According to r2SCAN+rVV10, Fe3Te (Pmmn) (remark: the magnetic order is undecided) has a largest atomic moment of 2.93 μB, a magnetisation of 1.40 T, a size of the spin polarisation at Fermi level of 5 % and a lead of parallel spins over the best other order of 2 meV per magnetic atom.
According to r2SCAN+rVV10, AsFeO4 (I4_1md) has a largest atomic moment of 3.81 μB, a magnetisation of 0.00 T and a lead of parallel spins over the best other order of -144 meV per magnetic atom. Experiment gives AsFeO4 (P21/c) an ordered moment of 4.01 μB (for Fe, 4.2 K, time-of-flight neutron powder diffraction).